r²SCAN gives marcasite-type FeSe2 (space group Pnnm) (remark: doubtful) an enthalpy of formation of -0.3 eV atom⁻¹. Measurements on it find a formation enthalpy of -108.7 kJ/mol (powder, 298.15 K, assessed thermochemical data). SevenNet-l3i5 (machine-learned potential) predicts that LuAP (space group R3c) has an enthalpy of formation of -3.3 eV atom⁻¹. PET-OMAD-S (machine-learned potential) predicts that Sr6CaLa7 (space group Pm) has an enthalpy of formation of 0.1 eV atom⁻¹. PET-MAD-S 1.6+D3(BJ) (machine-learned potential) predicts that hexagonal cesium cadmium bromide has an enthalpy of formation of -1.7 eV atom⁻¹. Experimentally, it has a formation enthalpy of -743 kJ/mol, or -1.54 eV/atom (powder, 298.1 K, solution calorimetry). PET-OMAD-S (machine-learned potential) predicts that Ga4AlP5 (space group I-4) has an enthalpy of formation of -0.4 eV atom⁻¹. r2SCAN+rVV10 predicts that ScGe2SbTe5 (space group P3m1) has an enthalpy of formation of -0.4 eV atom⁻¹. PET-OMat-S (machine-learned potential) predicts that Fe₅Rh₂Pd₃ (space group P4/mmm) has an enthalpy of formation of 0.0 eV atom⁻¹. MACE-MPA-0 (machine-learned potential) predicts that Mg₂Zn₂Sn₃GeO₁₂ (space group R3) has an enthalpy of formation of -2.0 eV atom⁻¹.